DFT results

When Ti₃HfCP₃ (space group R3m) is calculated with PET-MAD-S 1.6 (machine-learned potential), the bulk elastic modulus is 162 GPa.
When CoAl₇ (space group P6̄m2) is calculated with PET-OMat-S (machine-learned potential), the bulk elastic modulus is 83 GPa.
When CdInAlO₄ (space group R3m) is calculated with MACE-MPA-0+D3(BJ) (machine-learned potential), the bulk elastic modulus is 151 GPa.
We ran PBE on Nb (space group Im-3m) and found that its bulk elastic modulus is 169 GPa. As measured, Nb (Im-3m) has a bulk modulus of 170 GPa (bcc).
We ran PBEsol on ordered Ga₀.₅Al₀.₅Ni (space group Fm3̄m) and found that its bulk elastic modulus is 176 GPa.
We ran PBEsol on ZnSe and found that its bulk elastic modulus is 66 GPa. In experiments on ZnSe (F-43m), the bulk modulus is 61.8 GPa.
When In₃P₂As (space group P3m1) is calculated with r2SCAN+rVV10, the bulk elastic modulus is 68 GPa.
When InN (space group P63/mmc) is calculated with GFN1-xTB (tight binding), the bulk elastic modulus is 105 GPa. In experiments on InN (wurtzite, P63mc), the bulk modulus is 125.5 GPa (fitted with unusually high pressure derivative 12.7, angle-dispersive X-ray diffraction).
We ran SevenNet-l3i5 (machine-learned potential) on Ba₂SrSn₃O₉ (space group P3̄m1) and found that its bulk elastic modulus is 140 GPa.
When LaBi (space group Fm-3m) is calculated with PBE, the bulk elastic modulus is 47 GPa. Experimentally, it has a bulk modulus of 52 GPa (rock salt (B1), powder, high-pressure synchrotron XRD).
We ran MACE-MPA-0 (machine-learned potential) on 2H-AlP and found that its bulk elastic modulus is 92 GPa. As measured, AlP (F-43m) has a bulk modulus of 95 GPa.
When ordered Ta₀.₅Nb₀.₅C (space group P3̄m1) is calculated with SevenNet-0 (machine-learned potential), the bulk elastic modulus is 282 GPa.